We ran SevenNet-0 (machine-learned potential) on gupeiite (triiron silicide) (-3% uniaxial strain parallel to [111]) and found that its V/N is 10.9 Å³ per atom. Measurements on unstrained Fe3Si (Fm-3m) find a volume of 11.24 Å³/atom (diffraction).

When Ba2WGaO6 (Fm-3m, No. 225) is calculated with PET-MAD-S 1.6 (machine-learned potential), the V/N is 12.9 Å³ per atom.